DFT results

K2BiNbO6 (Pmm2) / r2SCAN (remark: doubtful: it includes the strain energy of another functional's geometry) / formation energy: -1.96 eV/atom
ZrHfO4 (P-4m2) / GLLB-SC / calculated smallest direct gap: 7.465 eV
SrScCu10 (P6/mmm), pressurized to 8 GPa / r2SCAN / density of states within about 0.4 eV of the Fermi level: 0.447 states/eV per atom
Li2VNbO6 (Amm2) / MACE-MPA-0 (machine-learned potential) (remark: without LO-TO splitting) / highest zone-center phonon: 891 cm-1
tungstenite (WS2) (P63/mmc) / rVV10 / volume: 18.6 Å³/atom [measured: volume 17.68 Å³/atom (diffraction)]
BaSrHfSnO6 (Pmmm), -1.6% uniaxial strain parallel to [010] / PBE / electron effective mass: 0.35 m_e
PdNiSi (P3m1), +0.5% uniaxial strain along [1-100] / LDA (VWN) / density of states within about 0.2 eV of the Fermi level: 0.495 states/eV per atom
BaTi2O5 (C2/m) / HSE03 / calculated band gap: 2.99 eV [measured: BaTi2O5 (C2): optical gap 3.4 eV (roughly, at an unstated temperature, from the optical absorption edge, on a single crystal)]
Sn2S3Se (P3m1), +1.5% biaxial strain in the (11-20) plane / PBE0@PBE / calculated smallest direct gap: 2.503 eV
ZrTaSiPb (Pmmm), at 12 GPa / revTPSS / density of states within about 0.2 eV of the Fermi level: 0.493 states/eV per atom
Nb2Ta3C5 (R3m) / revPBE / volume: 13.6 Å³/atom
Ba2Mn2As2O (P63/mmc) / r2SCAN (remark: not the ground state) / formation energy: -1.44 eV/atom
tetragonal WSi2 (I4/mmm), (001) plane strained biaxially by -2% / PBEsol / calculated band gap: 0.00 eV [measured: WSi2 (hexagonal, P6222): band gap 0.4 eV (film, thermal gap from intrinsic region above 800 K, metastable phase, sheet resistivity vs temperature)]
GaAl2N3 (P3m1) / LAK / hole mass (harmonic mean over directions): 0.759 m_e
Sr2NBr (R-3m) / optB88-vdW / calculated smallest direct gap: 2.108 eV
GeS, sheet / CHGNet 0.3.0 (machine-learned potential) / lowest optical phonon at the zone centre (negative if imaginary): 55.90 cm⁻¹